Computed values

Formula  Symmetry  Case  Functional  Remark  Result  lab value
B2 TiAu  Pm-3m  -  EAM (force field)  -  mean atomic volume 18.1 Å³ per atom  volume = 17.23 Å³/atom (diffraction)
C32H26N2O4  P-1  -  r2SCAN+D3(BJ)  doubtful: the cell isn't fully relaxed  E_f -0.23 eV atom⁻¹  -
Nb2Ga3Si  Fddd  -  r²SCAN  -  mass density 7.396 g/cm³; ⟨dNN⟩ 2.641 Å; a 5.299 Å; b 8.583 Å; c 16.71 Å; ⟨d⟩ from the Nb site to its 10 NNs 2.805 Å  -
La2Pt2CuAuZn4  P-4m2  +0.75% uniaxial strain along [110]  GGA-PBEsol  -  mean atomic volume 18.9 Å³ per atom  -
CoAl6Ge2  P-6  -4.5% uniaxial strain along [11-20], other dimensions held  PBEsol+DMFT  -  largest persistent d-electron local moment in the paramagnet 0.052 μB; maximum equal-time d-shell moment 1.292 μB; ratio of the quasiparticle effective mass to the band mass 1.053  -
KLaZr2O6  P4/mmm  -  r²SCAN  -  compression modulus 169 GPa  -
W3CoNi4  P4/mmm  on the lattice of Fe3CoNi4  GGA-PBEsol  -  net magnetization 0.25 μB per atom  -
CsCl-type UAs  -  -  GGA-PBEsol  -  electronic density of states near the Fermi level (within about 0.2 eV) 2.371 states/eV per atom; average Fermi velocity 1.381 10⁵ m/s; spin polarisation in the vicinity of the Fermi level 81.24 %; Voigt–Reuss–Hill shear modulus 32.21 GPa; Hill Young's modulus EH 88.20 GPa; C11 181.5 GPa  -
BaTiO3  Pm-3m  on the lattice of BaTaO3  GGA-PBEsol  -  compression modulus 126 GPa  unstrained BaTiO3 (cubic perovskite, Pm-3m): bulk modulus = 200 GPa
ordered Sn0.4Ge0.6Se  Immm  +3% biaxial strain in the (001) plane  GGA-PBEsol  -  calculated bandgap 0.00 eV  Sn0.4Ge0.6Se (Pnma): band gap = 1.05 eV (nanostructure, diffuse reflectance)
CdSc2Zr  P4/mmm  +2.25% biaxial strain in the (001) plane  N12  -  electronic density of states near the Fermi level (within about 0.2 eV) 1.074 states/eV per atom; average Fermi velocity 2.201 10⁵ m/s; average in-plane normal stress (+ tensile, − compressive) 1.626 GPa  -
InAlO3  R3c  -1% biaxial strain in the (10-10) plane  GGA-PBEsol  -  frequency of the lowest Γ-point optical mode (negative values denote imaginary frequencies) 143.8 1/cm; direction-averaged optical dielectric constant 4.258; n∞ (orientational average) 2.063  -